First-principles data

r2SCAN meta-GGA run on Co2Ge in P4/nmm finished: volume = 12 Å3/atom
PBE0-1/3 run on Cs2MgSnS4 in I-42m finished: volume = 30 Å3/atom
SevenNet-l3i5 (machine-learned potential) run on Co7Pt in Immm finished: volume = 12 Å3/atom
DFT (PBEsol) run on MnCu2Al Heusler alloy finished: volume = 12 Å3/atom [measured: volume 13.17 Å³/atom (diffraction)]
DFT (PBEsol) run on Cu2SeS in P21 finished: volume = 17 Å3/atom
MACE-MPA-0 (machine-learned potential) run on Zr2CrN3 in Immm finished: volume = 11 Å3/atom
r2SCAN meta-GGA run on LaO2 in Amm2 finished: volume = 15 Å3/atom
r2SCAN+rVV10 run on ZrIrGe in Pnma finished: volume = 17 Å3/atom